Computed values

| crystal | space group | case | functional | remark | result | observed |
|---|---|---|---|---|---|---|
| La2Fe4RhB4 | Fmmm | - | AM05 | - | total magnetic moment per atom 0.23 μB/atom | - |
| ZnWS4 | C2/c | - | r2SCAN+rVV10 | - | mass per unit volume 4.820 g/cm³; average nearest-neighbor distance ⟨d_NN⟩ 2.279 Å; cell parameter a 7.392 Å; lattice parameter b 16.35 Å; lattice constant c 5.621 Å; lattice angle β of the conventional cell 130.0 degrees | - |
| Hf5Si3 | No. 193 | - | r²SCAN | - | density of states within about 0.4 eV of the Fermi energy 0.453 states/eV per atom | - |
| orthorhombic SrMoO3 | - | - | PET-OMAD-S (machine-learned potential) | - | cell volume per atom 12.4 Å3/atom | - |
| monoclinic NiWO4 | - | pressure: 6 GPa | r²SCAN | - | cell parameter a 4.525 Å; lattice parameter b 5.608 Å; lattice constant c 4.878 Å; mass per unit volume 8.225 g/cm³; average nearest-neighbor distance ⟨d_NN⟩ 1.874 Å; shortest bond length from Ni to its first coordination sphere 2.008 Å | NiWO4 (P2/c): a = 4.599, b = 5.661, c = 4.907 Å (powder, on the paper's own axes) |
| MnCo | No. 221 | - | LDA | - | orbital moment of the most magnetic element 0.028 μ_B | - |
| Ti2ZrCo3 | P4/mmm | on the lattice of Hf2ZrCo3 | PBEsol+SOC | - | theoretical band gap 0.00 eV | - |
| Al2B2P3Sb | No. 156 | - | r²SCAN | - | ΔH_f -0.08 eV per atom | - |
| ordered Cs0.25Li0.75TaO3 | No. 204 | - | LDA | - | theoretical lowest direct band-gap energy E_dir 2.415 eV | - |
| Pb2Cd2SnSe5 | No. 2 | pressure: 3 GPa | PBEsol | - | theoretical lowest direct band-gap energy E_dir 0.711 eV | - |
| AgSbO2 | R-3m | - | HSE06 | - | cell volume per atom 15.8 Å3/atom | - |
| BaTeBr | Immm | - | MS1 | - | cell volume per atom 40.7 Å3/atom | - |
| MnBeSe2 | No. 115 | magnetic configuration: parallel | PBEsol+U | - | maximum atom-resolved spin moment 4.562 μ_B | - |
| Hf2Ru | No. 139 | - | r²SCAN | - | ΔH_f -0.53 eV per atom | - |
| Ag7Ni3 | No. 12 | - | PET-OMat-S (machine-learned potential) | - | B_0 106 GPa | - |
| MoFeCoGe | No. 216 | - | WC | - | total magnetic moment per atom 0.68 μB/atom | - |
| H4SnNCl3 | No. 146 | - | rev-vdW-DF2 | - | elastic modulus C33 15.25 GPa; elastic modulus C44 9.85 GPa; Poisson's ratio from the Hill-averaged bulk and shear moduli 0.353; longitudinal acoustic velocity (polycrystalline average) 3.083 km s⁻¹; S-wave velocity of the polycrystalline material 1.468 km s⁻¹; Debye temperature from elastic wave velocities 184.7 K | - |
| Fe5Pt4Ni | No. 47 | - | PBEsol | - | total magnetic moment per atom 1.61 μB/atom | - |
| RuBi2O6 | No. 12 | - | r²SCAN | - | density of states within about 0.4 eV of the Fermi energy 0.294 states/eV per atom | - |
| C8H6BrN3O2 | No. 2 | +2.4% (001) biaxial strain | r2SCAN+D3(BJ) | - | theoretical lowest direct band-gap energy E_dir 3.189 eV | - |
| Cr5B3 | No. 140 | pressure: 3 GPa | r²SCAN | - | cell parameter a 5.393 Å; lattice constant c 9.830 Å; mass per unit volume 6.793 g/cm³; average nearest-neighbor distance ⟨d_NN⟩ 2.070 Å; shortest bond length from Cr to its first coordination sphere 2.139 Å; d_max from Cr to its first coordination shell 2.246 Å | Cr5B3 (I4/mcm) at ambient pressure: a = 5.473, c = 10.079 Å (single crystal, 294 K, single-crystal X-ray diffraction) |
| Rb2GeClBr3 | Immm | on the lattice of Cs2GeClBr3 | PBEsol | - | median of the energy distribution of optical transitions 4.943 eV | - |
| CaZn2As2 | P4/nmm | on the lattice of CaCu2As2 | PBEsol | doubtful | extinction coefficient κ (λ = 589 nm) 3.296 | - |
| Bi2YS4Cl | No. 12 | pressure: 0.5 GPa | M06-HF | - | theoretical band gap 6.90 eV | - |
| Sc6Zn6SnGe2 | C2/m | - | r²SCAN | - | density of states within about 0.4 eV of the Fermi energy 0.652 states/eV per atom | - |
| BaEu2Cu6Al3 | No. 12 | - | TM | - | density of states within about 0.4 eV of the Fermi energy 1.508 states/eV per atom; spin polarization P close to the Fermi level 65.81 %; maximum atom-resolved spin moment 6.446 μ_B | - |
| NaMnAsO4 | I-4 | - | PBEsol | - | B_0 36 GPa | - |
| ordered Hf0.25Zr0.75Si2 | No. 8 | Imm2 configuration | HSE12 | - | density of states within about 0.4 eV of the Fermi energy 0.208 states/eV per atom | - |
| CsKAs3 | Fmmm | - | r²SCAN | - | mass per unit volume 3.619 g/cm³; average nearest-neighbor distance ⟨d_NN⟩ 2.886 Å; cell parameter a 8.778 Å; lattice parameter b 10.10 Å; lattice constant c 16.43 Å; average nearest-neighbor distance at the 2-coordinate As site 2.392 Å | - |
| Hg2TeS | P1 | +1.2% uniaxial strain along [100] | PBEsol | - | total energy per atom referenced to zero strain 0.249 meV per atom; longitudinal stress in uniaxial tension (+) or compression (−) 0.263 GPa | - |
| Ta6NbMo5 | No. 71 | - | PBEsol | - | density of states within about 0.4 eV of the Fermi energy 0.852 states/eV per atom; G_VRH 68.17 GPa; E_VRH 186.6 GPa; Poisson's ratio from the Hill-averaged bulk and shear moduli 0.368; longitudinal acoustic velocity (polycrystalline average) 4.851 km s⁻¹; S-wave velocity of the polycrystalline material 2.214 km s⁻¹ | - |
| KS | No. 189 | - | r²SCAN | - | theoretical band gap 1.82 eV | - |